DFT results

* MnSO4 (space group Cmcm): r2SCAN meta-GGA lattice constant a 5.280 Å, lattice constant b 8.055 Å, lattice constant c 6.800 Å; vs experimental value: a = 5.267, b = 8.046, c = 6.848 Å (diffraction, on the paper's own axes)
* CoP (space group Pnma): optB86b-vdW spin moment of Co 0.00 μB
* Ge2Na2S6Zn (space group Cc): BEEF-vdW lattice constant a 7.391 Å, lattice constant b 12.581 Å, lattice constant c 11.746 Å, cell angle β 101.07 degrees
* H4Mg10O18Si3 (space group Pnn2): SCAN volume 8.8 Å³/atom; vs experimental value: volume 8.94 Å³/atom (diffraction)
* pyromorphite (lead chloride phosphate): PBE+D3 volume 15.3 Å³/atom; vs experimental value: volume 15.14 Å³/atom (diffraction)
* A15 GeV3: BEEF-vdW energy of formation -0.31 eV/atom; vs experimental value: formation enthalpy -141.2 kJ/mol, or -0.3659 eV/atom (cubic, 298 K)
* Ba2NbO6Tb (space group I4/m): PBE+D3 lattice constant a 5.965 Å, lattice constant c 8.534 Å; vs experimental value: a = 5.984, c = 8.482 Å (diffraction)
* InNaO6Te2 (space group Pbca), using the r²SCAN-relaxed structure: r2SCANh calculated least direct gap 4.26 eV
* Na2Te (space group Fm-3m): HSE06 hybrid DFT lattice constant a 7.294 Å; vs experimental value: a = 7.31 Å (fluorite, X-ray diffraction)
* LiZnN (space group F-43m): vdW-DF3-opt2 energy of formation -0.40 eV/atom; vs experimental value: formation enthalpy -137 kJ/mol (powder, high-temperature oxide melt drop solution calorimetry)
* trigonal elemental selenium: DFT (PBE) electronic permittivity 9.51; vs experimental value: electronic permittivity 7 (gray (trigonal), in the basal plane, high frequency)
* Ba3GeS5 (space group Pnma): r2SCAN meta-GGA energy of formation -1.85 eV/atom